compound	space group	system	functional	result	expt.
ThCr2Si2-type PrNi2As2	I4/mmm	-	DFT-r2SCAN	hyperbolic bandwidth 0.00 eV; chroma √(a*² + b*²) 11; perceptual lightness L* 74; colour coordinate a* 6; CIE b* 9; minimum plasma energy over polarizations 4.17 eV	-
AlGaO₃	Pna2₁	-	r2SCAN+rVV10	total magnetic moment per atom 0.00 Bohr magnetons per atom	-
Cu₂AgAsTe₄	I4̄	-	DFT-r2SCAN	mean atomic volume 28.1 Å³/atom	-
trigonal Ti₂C	R3̄m	-	DFT-r2SCAN	incompressibility 143 GPa	-
Al₉Ir₃Ca₂(100) surface	Cmcm	-	DFT-r2SCAN	surface energy per unit area 1.54 J/m2	-
TiNiTeO₆	P312	temperature: 300	Boltzmann equation in r2SCAN+U	mean relative phonon linewidth at 300 K (BTE, r2SCAN+U) 1.71 %; off-diagonal share of the phonon thermal conductivity at 300 K in an r2SCAN+U BTE calculation 3.35 %	-
SrCuAs	P63/mmc	-	strained cells' levels (r2SCAN, without spin-orbit coupling)	hole deformation potential 2.9 eV	-
CuKS	Pnma	-	DFT-HSE06	theoretical smallest valence-to-conduction band separation at the same k-point 3.09 eV; ρ_calc 2.46 g/cm³; energy above the lowest-energy combination of other phases -42 meV per atom	-
LiSb₃O₈(001) surface	P2₁/c	-	DFT-r2SCAN	VBM depth below vacuum 7.60 eV	-
BeAg₂GeSe₄	I4̄	-	r2SCANh	theoretical E_gap 1.77 eV	-
AlTa₂HfC₂	P6₃/mmc	-	the Boltzmann equation for a metal (r2SCAN, scaled by Ziman's formula, with PBEsol's spin-orbit correction)	phonon contribution to the resistivity at 77 K from Ziman's formula with the r2SCAN functional and any spin-orbit coupling (SOC) correction 2.41 μΩ-cm	-
Pt₂Pd₅	C2/m	-	r2SCAN+rVV10	incompressibility 213 GPa	-
orthorhombic LuLaO₃	-	-	Boltzmann equation in r2SCAN	ratio of coherence conductivity κ_c to total lattice thermal conductivity κ_L at 300 K (BTE with the r2SCAN functional) 16.13 %; r2SCAN anisotropy ratio (max/min) of the lattice thermal conductivity κ_L at 300 K 1.05; lattice thermal conductivity along the least conductive direction at 300 K (r2SCAN) 2.79 W/(m K); mean phonon Γ/ω (r2SCAN, 300 K) 4.1 %; orientation-averaged phonon thermal conductivity at 300 K from r²SCAN Boltzmann transport calculations 2.86 W/(m K)	-
CuGd₃O₆	Cmmm	-	HSE06, on the structure from r2SCAN+U, of the electrons alone, at long wavelengths	optical anisotropy Δn 0.293; refractive index n 2.149	-
Co₈Fe(211) surface	I4/mmm	-	DFT-r2SCAN	work function φ 4.55 eV	-
CuTi₄N₂(130) surface	Cmcm	-	DFT-r2SCAN	surface energy per unit area 1.94 J/m2	-
AuPt₂	P3̄m1	-	DFT-r2SCAN	total magnetic moment per atom 0.00 Bohr magnetons per atom	-
Cd₅Ag₅Sr₂	Cmmm	-	DFT-r2SCAN	lowest principal value of ρ_e-ph at 300 K from the r2SCAN functional 10.24 μΩ-cm; maximum-to-minimum directional resistivity ratio from the r²SCAN functional 1.75; ρ_ph(77 K) from Ziman's formula with r2SCAN 2.95 μΩ-cm; temperature coefficient of the phonon-limited resistivity at 300 K in r2SCAN 0.341 % per K; electron mean free time in the Drude model at 300 K 10.2 fs; plasma energy ħω_p (r2SCAN) 6.00 eV	-
ordered Hf₀.₅Ti₀.₅O₂	P1̄	-	DFT-HSE06	ΔH_f -3.40 eV per atom	HfTiO4 (orthorhombic alpha-PbO2 type, disordered, Pbcn): formation enthalpy -2034 kJ/mol (powder, 298 K, oxide-melt solution calorimetry with tabulated oxide enthalpies)
ZnAs	Pbca	-	DFT-HSE06	theoretical smallest valence-to-conduction band separation at the same k-point 1.37 eV; theoretical energy gap including spin-orbit interaction 0.91 eV	band gap 0.9 eV (diffuse reflectance)
MgCa₃O(310) surface	Pm3̄m	-	DFT-r2SCAN	work function φ 2.86 eV	-
Ti10Ga3Sb3	Fmm2	-	DFT-r2SCAN	ρ_calc 6.32 g/cm³; energy above the lowest-energy combination of other phases 3 meV per atom; cohesive energy 4.52 eV per atom; density of states at the Fermi level 0.58 per eV per atom	-
AlBe₂AgTe₄	I4̄2m	temperature: 900, carriers: electrons, doping: 19	DFT-r2SCAN	second-best-axis μ_n at 900 K computed with AMSET 30 cm²/Vs; ratio of POP to total scattering rate for electrons in the pristine crystal at T = 900 K 95 %; 1/τ_POP (electrons, pure crystal, 900 K) 88.3 per ps; AMSET carrier mobility at an n-type doping level of 10¹⁹ cm⁻³ and T = 900 K 26 cm²/Vs; electrical conductivity at an electron concentration of 10¹⁹ cm⁻³ and 900 K (AMSET) 41 S/cm; AMSET-calculated best-axis power factor (PF) at 900 K, maximized over electron concentration 38.4 μW/(cm K²)	-
Ag₂SrKTe₄	Cc	-	DFT-HSE06	theoretical smallest valence-to-conduction band separation at the same k-point 0.13 eV; ρ_calc 5.77 g/cm³; energy above the lowest-energy combination of other phases -9 meV per atom	-
In₂Ir₂Sr	I4/mmm	-	r2SCAN+rVV10	mean atomic volume 22.2 Å³/atom	-
Nb2Se	C2/m	-	DFT-r2SCAN	room-temperature resistivity 110.1 μΩ-cm	-
CaCuSe₂O₆	C2/c	-	r2SCAN+U	total magnetic moment per atom 0.00 Bohr magnetons per atom	-
Mg₃BN₃	P6₃/mmc	-	DFT-HSE06	theoretical smallest valence-to-conduction band separation at the same k-point 2.59 eV; ρ_calc 2.41 g/cm³; energy above the lowest-energy combination of other phases 38 meV per atom	density 2.4 g/cm³ (hexagonal, Mg3BN3(I), low-pressure phase, calculated from lattice parameters)
B20 MnSi	P213	(201) surface	r2SCAN+rVV10	work function φ 4.52 eV	-
TiNaF₄	Pbcn	-	r2SCAN+U	mean atomic volume 13.2 Å³/atom	volume 13.21 Å³/atom (diffraction)
Ca4Ta2O9	P-3c1	-	r2SCAN+rVV10	ρ_calc 5.54 g/cm³; energy above the lowest-energy combination of other phases 23 meV per atom; cohesive energy 6.78 eV per atom	-
In6Se7	P21/m	-	DFT-HSE06	theoretical smallest valence-to-conduction band separation at the same k-point 0.42 eV; theoretical energy gap including spin-orbit interaction 0.42 eV	smallest direct gap 0.81 eV (20 K, microthermoreflectance), band gap 0.34 eV (monoclinic, In6Te7 type, indirect)